First-principles data

Calculations on orthorhombic DyIn3O6 in I212121, No. 24 with DFT-HSE06 (remark: 4f levels left out) yield a theoretical energy band gap of 3.14 eV.

With DFT-HSE06, we obtain for Na3Mo8N12 in C2/m a theoretical energy band gap of 0.00 eV.

With DFT-r2SCAN, we obtain for tetragonal Ir2TaGa in P4/mmm, No. 123 a theoretical energy band gap of 0.00 eV.

Calculations on hexagonal TiTa3S6 in P6322, No. 182 with DFT-HSE06 yield a theoretical energy band gap of 0.22 eV.

Calculations on monoclinic Sr10As2S7 in P21/c, No. 14 with DFT-r2SCAN yield a theoretical energy band gap of 1.39 eV.

With r²SCANh, we obtain for tetragonal Ba4As2Te in I-42d, No. 122 a theoretical energy band gap of 1.95 eV.

With r²SCAN+U, we obtain for triclinic CuMo2O6 in P-1, No. 2 a theoretical energy band gap of 0.57 eV.

Calculations on trigonal Cd2Al2S5 in P-3m1, No. 164 with G0W0 with spin-orbit coupling yield a theoretical energy band gap of 2.54 eV.

With r²SCANh, we obtain for triclinic Y4Bi4AuInSn6O28 in P1, No. 1 a theoretical energy band gap of 2.55 eV.

Calculations on RhBi2 in Pa-3 with r²SCAN+rVV10 yield a theoretical energy band gap of 0.00 eV. Experimentally, RhBi2 (phase not stated) has a band gap of 0 eV (a metal, no gap).

Calculations on orthorhombic MgBeH4 in Pnma, No. 62 with DFT-r2SCAN yield a theoretical energy band gap of 4.44 eV.

Calculations on NdScO3 in Pnma with DFT-HSE06 (remark: 4f levels left out) yield a theoretical energy band gap of 6.15 eV. Measurements on NdScO3 (Pnma) find a band gap of 5.52 eV (film, ellipsometry).